Calculations on Ge₂SbAsTe₅ (space group P3m1, #156) with PBEsol yield a theoretical smallest direct gap of 0.257 eV.

Calculations on SrCaSn₂O₆ (strontium calcium tin oxide) (space group Fm-3m, #225) (pressure: 2.5 GPa) with optB86b-vdW yield a theoretical smallest direct gap of 1.865 eV.

With HSE06, we obtain for Sr₃AsBi (space group Pm-3m, #221) a theoretical smallest direct gap of 0.192 eV.

Calculations on hexagonal WSi₂ (space group P6₂22, #180) with HSE06 yield a theoretical smallest direct gap of 1.152 eV.

With LDA, we obtain for Sc₂GaN₃ (scandium gallium nitride) (space group I4/mmm, #139) a theoretical smallest direct gap of 0.283 eV.

Calculations on CuInGeSe₄ (space group I-4, #82) ((001) biaxial strain, ε = +2%) with AM05 yield a theoretical smallest direct gap of 0.765 eV.

With HSE06, we obtain for orthorhombic FeS₂ (+2% (001) biaxial strain, out-of-plane dimension fixed) a theoretical smallest direct gap of 2.669 eV.

Calculations on K₃Mo₂O₇I (space group P6₃/mmc, #194) with PBEsol yield a theoretical smallest direct gap of 2.809 eV.

Experimentally, Li2CO3 (C2/c) has an optical gap of 7.5 eV (roughly, between 7.1 and 7.6 eV by the onset's assumed shape, at 295 K, by reflection electron energy loss spectroscopy). With HSE06@PBE, we obtain for Li₂CO₃ (space group C2/m, #12) a theoretical smallest direct gap of 6.804 eV.

With HSE06, we obtain for CdHgSTe (space group P3m1, #156) (uniaxial strain ε = +1.2% along [0001]) a theoretical smallest direct gap of 0.325 eV.

Calculations on MgCd₃S₂Se₂ (space group Cm, #8) ((001) biaxial strain, ε = -1%) with HSE06@PBE yield a theoretical smallest direct gap of 1.915 eV.

With PBE, we obtain for a sheet of SbVC2 a theoretical smallest direct gap of 1.405 eV.

Calculations on Ge₃Si₃N₈ (space group P-6, #174) ((0001) biaxial strain, ε = +2.4%) with PBE yield a theoretical smallest direct gap of 2.393 eV.

Calculations on YSc₄N₅ (yttrium scandium nitride) (space group I4/m, #87) ((110) biaxial strain, ε = +2%) with HSE06 yield a theoretical smallest direct gap of 1.745 eV.

Calculations on LaScF₆ (lanthanum scandium fluoride) (space group P2/m, #10) (at the lattice parameters of LaLuF₆) with PBE0 yield a theoretical smallest direct gap of 7.850 eV.

With HSE06@PBE, we obtain for LaAs3O8 (space group Cm) a theoretical smallest direct gap of 4.093 eV.

As measured, Ga3AlN4 (alloy, P63mc) has a band gap of 3.95 eV (film, 106 nm, 300 K, spectroscopic ellipsometry). With HSE06@PBE, we obtain for Ga₃AlN₄ (gallium aluminum nitride) (space group P3m1, #156) ((10-10) biaxial strain, ε = -2.4%) a theoretical smallest direct gap of 3.850 eV.

Measurements on unstrained BaCd2P2 (P-3m1) find a band gap of 1.46 eV (powder, photoluminescence). Calculations on BaCd₂P₂ (barium cadmium phosphide) (space group P-3m1, #164) (at the lattice parameters of BaCd₂As₂) with PBE yield a theoretical smallest direct gap of 0.419 eV.

Experimentally, unstrained In2O3 (Ia-3) has a band gap of 2.6 eV. Calculations on corundum-type In₂O₃ ((0001) biaxial strain, ε = -0.8%) with HSE06@PBE yield a theoretical smallest direct gap of 2.699 eV.

With rev-vdW-DF2, we obtain for Sn2S3Se (space group P3m1) (+1.5% biaxial strain in the (0001) plane) a theoretical smallest direct gap of 0.884 eV.

Calculations on a 2D sheet of GeBi₂Se₂Te₂ with r2SCAN yield a theoretical smallest direct gap of 1.062 eV.

With HSE06@PBE, we obtain for Pb₂InNbO₆ (lead indium niobium oxide) (space group P4/mmm, #123) a theoretical smallest direct gap of 3.277 eV.

With GW (G0W0@PBE), we obtain for SiGe (space group P3m1, #156) ((0001) biaxial strain, ε = +2.4%) (remark: doubtful: the step to a band edge, which was taken from another method's bands, may not hold here) a theoretical smallest direct gap of 0.705 eV.

Calculations on Ga₂AlPAs₂ (space group P3m1, #156) with HSE06 yield a theoretical smallest direct gap of 1.869 eV.

With PBEsol, we obtain for intermetallic Ti₄PdPt₃Sn₄ (space group P-43m, #215) (+6.75% shear deformation between [110] and [001]) a theoretical smallest direct gap of 0.516 eV.

Calculations on Na₃ScI₆ (sodium scandium iodide) (space group Fm-3m, #225) (pressure: 4.5 GPa) with HSE06 yield a theoretical smallest direct gap of 3.098 eV.

Calculations on Al2PAs (space group R3m) with GW (G0W0@PBE) yield a theoretical smallest direct gap of 2.987 eV.

With HSE06, we obtain for Sc₂GeSb₂Se₇ (space group P-3m1, #164) ((0001) biaxial strain, ε = -0.75%) a theoretical smallest direct gap of 0.768 eV.

Calculations on hexagonal GeSb₄Te₇ (space group P-3m1, #164) ((0001) biaxial strain, ε = +2%) with HSE06@PBE (remark: doubtful: the step to a band edge, which was taken from another method's bands, may not hold here) yield a theoretical smallest direct gap of 0.217 eV.

Experimentally, BaTiO3 (tetragonal, P4mm) has a smallest direct gap of 3.05 eV (single crystal, 298 K, from k^2 extrapolation, optical absorption edge). Calculations on orthorhombic BaTiO₃ with PBEsol+U (remark: doubtful) yield a theoretical smallest direct gap of 2.258 eV.

Calculations on SnGeSi₆O₁₆ (space group C2, #5) ((010) biaxial strain, ε = -1%) with PBEsol yield a theoretical smallest direct gap of 3.931 eV.

Calculations on BaSrHf₂O₆ (barium strontium hafnium oxide) (space group R3m, #160) with r2SCAN0 yield a theoretical smallest direct gap of 6.381 eV.